Calculated properties

Formula; Space group; Functional; Volume [Å³/atom]; experiment
AgCuSnF6; P-31c; r²SCAN; 14.9; -
NaFeBr4; Pnma; r2SCAN+U+rVV10; 31.0; -
PuInK₂Cl₆; P2₁/c, #14; r2SCAN+U; 32.3; -
Zr₂BS MAX phase; -; r²SCAN; 16.5; -
HoRh; Pm-3m; r²SCAN; 19.3; volume 19.44 Å³/atom (diffraction)
MnV₃Ta₂; P6₃/mmc, #194; r²SCAN; 14.4; -
Fe₃Se₄; P1̄, #2; r²SCAN; 20.6; Fe3Se4 (C2/m): volume 17.70 Å³/atom (diffraction)
Zn₂PtLa₅; Pbam, #55; r²SCAN; 29.0; -
Sn₄RuSc; I4/mcm, #140; r²SCAN; 22.2; -
Pt₅Mg₄Sc; P4/mmm, #123; r²SCAN; 16.0; -
CeNa₃Sb₂Te₆; C2/m, #12; r2SCAN+rVV10; 32.0; -
Ga₄Ru₂Zr₃; C2/m, #12; r²SCAN; 17.5; -
Zn₂Rh₃Cr; P4/mmm, #123; r²SCAN; 13.4; -
La4Zn3Si5; P-6m2; r²SCAN; 22.2; -
PtIrNiTi; Pmmm, #47; r²SCAN; 13.7; -
VCr2C2; Cmcm; r²SCAN; 9.6; volume 9.27 Å³/atom (diffraction)